{"formula": "SnCdCu₂O₄", "sg": "P3̄m1, no. 164", "case": "under 5 GPa", "xc": "DFT (PBEsol)", "remark": "doubtful", "spin polarisation near the Fermi level [%]": -43.70}
{"formula": "SnHf₂GeO₈", "sg": "C2/m, no. 12", "xc": "DFT (PBEsol)", "remark": "doubtful", "hole mass (harmonic mean over directions) [m_e]": 1.759}
{"formula": "BiKO₂", "sg": "P4mm, no. 99", "xc": "SevenNet-l3i5+D3(BJ) (machine-learned potential)", "remark": "doubtful: it relaxed to a cell whose proportions differ from the given one's by over 8%", "volume [Å³ per atom]": 17.7, "experimental value": "BiKO2 (C2/c): volume = 18.92 Å³/atom (diffraction)"}
{"formula": "Zn₃Mn₂VTi₂", "sg": "Amm2, no. 38", "case": "+1% isotropic strain within the (001) plane", "xc": "DFT (PBEsol)", "remark": "doubtful", "volume [Å³ per atom]": 13.6}